DFT results

zinc-blende ZnSe (F-43m)
functional: AM05
volume: 22.6 Å³/atom
experiment: volume 22.55 Å³/atom (diffraction)

α-cristobalite SiO₂ (P4₁2₁2)
functional: Vashishta (force field)
volume: 13.5 Å³/atom
experiment: volume 14.36 Å³/atom (301 K, diffraction)

HfSn₃Se₃S₅ (Cm)
functional: PBE+D3(BJ)
volume: 23.5 Å³/atom

Na3SbS4 (I-43m)
functional: PBEsol
volume: 22.4 Å³/atom
experiment: Na3SbS4 (P-421c): volume 23.39 Å³/atom (diffraction)

CaBe₂As₂ (C2/m)
functional: PBE
volume: 17.8 Å³/atom

In2Ga3AlSb2As4 (Cm)
functional: PBEsol
volume: 26.4 Å³/atom

NiMoP₂ (P6₃/mmc)
functional: MACE-MPA-0 (machine-learned potential)
volume: 13.3 Å³/atom

HfTiGe₂O₈ (Immm)
functional: PET-OMat-S (machine-learned potential)
volume: 10.8 Å³/atom

ScBiSb2Te6 (Pm)
functional: MACE-MPA-0+D3(BJ) (machine-learned potential)
volume: 31.6 Å³/atom

NbW₂ (I4/mmm)
functional: PBE
volume: 16.7 Å³/atom

Ti₂SiGeO₈ (Immm)
functional: rigid-ion Morse (force field)
volume: 9.7 Å³/atom

NiAs-type FeTe
functional: SevenNet-l3i5 (machine-learned potential)
volume: 18.5 Å³/atom
experiment: volume 17.67 Å³/atom (diffraction)

PdPtCd₄Zn₂ (Pmm2)
functional: PBE
volume: 17.9 Å³/atom

LiCdO₂ (R3̄m)
functional: MACE-MPA-0 (machine-learned potential)
volume: 11.5 Å³/atom

Fe₄SbAs (P4mm)
functional: PBEsol
volume: 13.6 Å³/atom

β-HgS (F4̄3m)
functional: PET-OMat-S+D3(BJ) (machine-learned potential)
volume: 25.9 Å³/atom
experiment: volume 25.05 Å³/atom (diffraction)